Calculated properties

Compound, Space group, experimental value, Method, Remark, Average volume per atom [Å^3/atom]
In2GeSTe2, "P3m1, No. 156", -, PET-OMAD-S (machine-learned potential), -, 25.4
Ag7InSn2, C2/m, -, HSE06, -, 19.5
Ru3OsTa4, "C2, No. 5", -, PET-MAD-S 1.6 (machine-learned potential), -, 15.9
Ga4HgSb4Te, "Cm, No. 8", -, SevenNet-l3i5 (machine-learned potential), -, 31.0
Ta3HfC2As2, "P3m1, No. 156", -, PET-OMat-S (machine-learned potential), -, 14.7
PdPt6Mo, "P4/mmm, No. 123", -, HSE12s, -, 14.9
InAl4As4Sb, Cm, -, HSE06, -, 25.2
Pd4Fe10CrV, "Cmmm, No. 65", -, PET-OMat-S (machine-learned potential), doubtful: it relaxed to a cell whose proportions differ from the given one's by over 8%, 12.8
Np4S3O, "Pm-3m, No. 221", -, PBEsol, -, 18.4
RhTi7, "Immm, No. 71", -, PET-OMAD-S (machine-learned potential), -, 16.0
SnGeSi2O8, "Pm, No. 6", -, rigid-ion Morse (force field), -, 9.5
Ti2W10AlCu3, Fmm2, -, PBEsol, -, 14.8
Al4InTi3N8, "P3m1, No. 156", -, PET-OMat-S (machine-learned potential), -, 11.9
Zn2Hg4Se3Te3, "Cm, No. 8", -, PBEsol, -, 29.5
theta-tantalum(III) nitride, "P-6m2, No. 187", volume = 10.78 Å³/atom (diffraction), PBEsol, -, 10.6
MgKAsO4, "C2, No. 5", -, r2SCAN, -, 17.6
Zn5SeTe4, Cm, -, PET-MAD-S 1.6 (machine-learned potential), -, 27.3
Ga6In3AlP10, "P1, No. 1", -, HSE06, -, 21.9
In4Rh2Ir, "R-3m, No. 166", -, MACE-MPA-0 (machine-learned potential), -, 18.9
Mn2WSi, "Cmmm, No. 65", -, r2SCAN, -, 11.9
Ag4Al, I4/m, -, r²SCAN+D4, -, 16.6
Sc3Ru2Ni, P4/mmm, -, MACE-MPA-0 (machine-learned potential), -, 16.4
Cu3Pt, "P63/mmc, No. 194", -, MEAM (force field), -, 12.7
TaPt5, Cmmm, -, PBEsol, -, 15.3
MoTi3Si4, "Cmc21, No. 36", -, MACE-MPA-0 (machine-learned potential), -, 14.5
Zn2Cd3S3Te2, "I-4m2, No. 119", -, HSE06, -, 26.8
Co4Fe4Si3Ge, "Pm, No. 6", -, PET-OMat-S (machine-learned potential), -, 11.1
CuAuF6, "R-3, No. 148", -, PBEsol, -, 13.9
HfSi2C3, "Imm2, No. 44", -, r²SCAN+D3(BJ), -, 11.9
Mg6Pt5Ag, P2/m, -, PET-OMAD-S (machine-learned potential), -, 15.6
Hf3Sn5B4N4, Cm, -, PET-OMat-S (machine-learned potential), doubtful: it relaxed to a cell whose proportions differ from the given one's by over 8%, 17.3
Cu8AgPt3, "C2/m, No. 12", -, PET-OMat-S (machine-learned potential), -, 13.3